{"compound": "Cu2 O2 Sr1", "space_group": "I4_1/amd, No. 141", "method": "Boltzmann equation in r2SCAN+U", "share of the lattice thermal conductivity that is tunnelling between modes at 300 K by the Boltzmann equation in r2SCAN+U [%]": 12.12, "ratio of the best direction's lattice thermal conductivity to the worst's at 300 K by the Boltzmann equation in r2SCAN+U": 1.09, "lattice thermal conductivity in its worst direction at 300 K by the Boltzmann equation in r2SCAN+U [W/(m K)]": 2.59, "mean width of the phonons, as a share of their frequency, at 300 K by the Boltzmann equation in r2SCAN+U [%]": 4.85, "mean lattice thermal conductivity in r2SCAN+U at 300 K [W/(m K)]": 2.67}
{"compound": "Cl1 Co1 Cu6 O8", "space_group": "Fm-3m, No. 225", "method": "Boltzmann equation in r2SCAN+U", "share of the lattice thermal conductivity that is tunnelling between modes at 300 K by the Boltzmann equation in r2SCAN+U [%]": 4.61, "mean width of the phonons, as a share of their frequency, in r2SCAN+U at 300 K [%]": 2.6}
{"compound": "Cu3 Mg1 O14 V4", "space_group": "P1, No. 1", "method": "Boltzmann equation in r2SCAN+U", "share of the lattice thermal conductivity that is tunnelling between modes at 300 K by the Boltzmann equation in r2SCAN+U [%]": 40.90, "mean width of the phonons, as a share of their frequency, at 300 K by the Boltzmann equation in r2SCAN+U [%]": 5.08}
{"compound": "Mg1 O10 V4", "space_group": "P-1, No. 2", "method": "Boltzmann equation in r2SCAN+U", "share of the lattice thermal conductivity that is tunnelling between modes at 300 K by the Boltzmann equation in r2SCAN+U [%]": 5.00, "mean width of the phonons, as a share of their frequency, at 300 K by the Boltzmann equation in r2SCAN+U [%]": 1.80}
{"compound": "NaCrO2", "space_group": "P63/mmc", "method": "Boltzmann equation in r2SCAN+U", "share of the lattice thermal conductivity that is tunnelling between modes at 300 K by the Boltzmann equation in r2SCAN+U [%]": 0.69, "mean width of the phonons, as a share of their frequency, at 300 K by the Boltzmann equation in r2SCAN+U [%]": 0.98}
{"compound": "Ca2CoTaO6", "space_group": "P21/m", "method": "Boltzmann equation in r2SCAN+U", "share of the lattice thermal conductivity that is tunnelling between modes at 300 K by the Boltzmann equation in r2SCAN+U [%]": 16.32, "mean width of the phonons, as a share of their frequency, in r2SCAN+U at 300 K [%]": 3.3}
{"compound": "Ca1 F2 O8 P2 V2", "space_group": "C2, No. 5", "method": "Boltzmann equation in r2SCAN+U", "share of the lattice thermal conductivity that is tunnelling between modes at 300 K by the Boltzmann equation in r2SCAN+U [%]": 34.83, "mean width of the phonons, as a share of their frequency, at 300 K by the Boltzmann equation in r2SCAN+U [%]": 7.03}
{"compound": "Ba1 Ni1 O5 Y2", "space_group": "Immm, No. 71", "method": "Boltzmann equation in r2SCAN+U", "share of the lattice thermal conductivity that is tunnelling between modes at 300 K by the Boltzmann equation in r2SCAN+U [%]": 14.84, "mean width of the phonons, as a share of their frequency, at 300 K by the Boltzmann equation in r2SCAN+U [%]": 4.45}
{"compound": "CuCrO2", "space_group": "R-3m", "method": "Boltzmann equation in r2SCAN+U", "share of the lattice thermal conductivity that is tunnelling between modes at 300 K by the Boltzmann equation in r2SCAN+U [%]": 0.00, "mean width of the phonons, as a share of their frequency, in r2SCAN+U at 300 K [%]": 0.9}
{"compound": "Mg2 Mn1 Nb2 O8", "space_group": "C2/c, No. 15", "method": "Boltzmann equation in r2SCAN+U", "share of the lattice thermal conductivity that is tunnelling between modes at 300 K by the Boltzmann equation in r2SCAN+U [%]": 13.00, "mean width of the phonons, as a share of their frequency, at 300 K by the Boltzmann equation in r2SCAN+U [%]": 1.80}
{"compound": "C2 Fe1 O6 Zn1", "space_group": "R-3, No. 148", "method": "Boltzmann equation in r2SCAN+U", "share of the lattice thermal conductivity that is tunnelling between modes at 300 K by the Boltzmann equation in r2SCAN+U [%]": 6.63, "mean width of the phonons, as a share of their frequency, at 300 K by the Boltzmann equation in r2SCAN+U [%]": 2.04}
{"compound": "Mn1 O6 Pd3", "space_group": "Cmmm, No. 65", "method": "Boltzmann equation in r2SCAN+U", "share of the lattice thermal conductivity that is tunnelling between modes at 300 K by the Boltzmann equation in r2SCAN+U [%]": 1.00, "mean width of the phonons, as a share of their frequency, at 300 K by the Boltzmann equation in r2SCAN+U [%]": 0.88}
{"compound": "FeTi2O5", "space_group": "Cmcm", "method": "Boltzmann equation in r2SCAN+U", "share of the lattice thermal conductivity that is tunnelling between modes at 300 K by the Boltzmann equation in r2SCAN+U [%]": 8.48, "mean width of the phonons, as a share of their frequency, in r2SCAN+U at 300 K [%]": 3.1}
{"compound": "As2 Ba2 Cu1 O8", "space_group": "C2/m, No. 12", "method": "Boltzmann equation in r2SCAN+U", "share of the lattice thermal conductivity that is tunnelling between modes at 300 K by the Boltzmann equation in r2SCAN+U [%]": 9.74, "mean width of the phonons, as a share of their frequency, at 300 K by the Boltzmann equation in r2SCAN+U [%]": 3.12}
{"compound": "Fe2 O7 P2", "space_group": "P2_1/c, No. 14", "method": "Boltzmann equation in r2SCAN+U", "share of the lattice thermal conductivity that is tunnelling between modes at 300 K by the Boltzmann equation in r2SCAN+U [%]": 20.54, "mean width of the phonons, as a share of their frequency, in r2SCAN+U at 300 K [%]": 2.4}
{"compound": "Mn1 O4 Ta1", "space_group": "P-1, No. 2", "method": "Boltzmann equation in r2SCAN+U", "share of the lattice thermal conductivity that is tunnelling between modes at 300 K by the Boltzmann equation in r2SCAN+U [%]": 4.29, "mean width of the phonons, as a share of their frequency, at 300 K by the Boltzmann equation in r2SCAN+U [%]": 1.56}
{"compound": "Cu1 Mn1 O6 Sr3", "space_group": "C2/c, No. 15", "method": "Boltzmann equation in r2SCAN+U", "share of the lattice thermal conductivity that is tunnelling between modes at 300 K by the Boltzmann equation in r2SCAN+U [%]": 7.39, "mean width of the phonons, as a share of their frequency, at 300 K by the Boltzmann equation in r2SCAN+U [%]": 1.81}
{"compound": "monoclinic Gd2MoO6", "method": "Boltzmann equation in r2SCAN+U", "share of the lattice thermal conductivity that is tunnelling between modes at 300 K by the Boltzmann equation in r2SCAN+U [%]": 19.55, "mean width of the phonons, as a share of their frequency, at 300 K by the Boltzmann equation in r2SCAN+U [%]": 2.44}
{"compound": "rutile GeO2", "space_group": "P42/mnm", "method": "Boltzmann equation in r2SCAN+U", "share of the lattice thermal conductivity that is tunnelling between modes at 300 K by the Boltzmann equation in r2SCAN+U [%]": 0.56, "ratio of the best direction's lattice thermal conductivity to the worst's at 300 K by the Boltzmann equation in r2SCAN+U": 1.59, "lattice thermal conductivity in its worst direction at 300 K by the Boltzmann equation in r2SCAN+U [W/(m K)]": 39.03, "mean width of the phonons, as a share of their frequency, at 300 K by the Boltzmann equation in r2SCAN+U [%]": 0.86, "mean lattice thermal conductivity in r2SCAN+U at 300 K [W/(m K)]": 46.8, "measured": "GeO2 (P42/mnm): thermal conductivity 52.9 W/(m K) (film, 1100 nm, along c, 300 K, time-domain thermoreflectance)"}
{"compound": "Bi1 Fe1 O6 Sr1 Ti1", "space_group": "R3, No. 146", "method": "Boltzmann equation in r2SCAN+U", "share of the lattice thermal conductivity that is tunnelling between modes at 300 K by the Boltzmann equation in r2SCAN+U [%]": 18.87, "mean width of the phonons, as a share of their frequency, in r2SCAN+U at 300 K [%]": 4.0}
{"compound": "Cr2 Cu5 O10", "space_group": "P-1, No. 2", "method": "Boltzmann equation in r2SCAN+U", "share of the lattice thermal conductivity that is tunnelling between modes at 300 K by the Boltzmann equation in r2SCAN+U [%]": 14.32, "mean width of the phonons, as a share of their frequency, at 300 K by the Boltzmann equation in r2SCAN+U [%]": 3.91}
{"compound": "Li4Ni3Ti3Sb2O16", "space_group": "Cm", "method": "Boltzmann equation in r2SCAN+U", "share of the lattice thermal conductivity that is tunnelling between modes at 300 K by the Boltzmann equation in r2SCAN+U [%]": 14.23, "mean width of the phonons, as a share of their frequency, at 300 K by the Boltzmann equation in r2SCAN+U [%]": 3.17}
{"compound": "tetragonal spinel FeCr2O4", "method": "Boltzmann equation in r2SCAN+U", "share of the lattice thermal conductivity that is tunnelling between modes at 300 K by the Boltzmann equation in r2SCAN+U [%]": 2.49, "mean width of the phonons, as a share of their frequency, at 300 K by the Boltzmann equation in r2SCAN+U [%]": 0.91}
{"compound": "ZnMnTi2O6", "space_group": "R3", "method": "Boltzmann equation in r2SCAN+U", "share of the lattice thermal conductivity that is tunnelling between modes at 300 K by the Boltzmann equation in r2SCAN+U [%]": 9.22, "mean width of the phonons, as a share of their frequency, at 300 K by the Boltzmann equation in r2SCAN+U [%]": 3.01}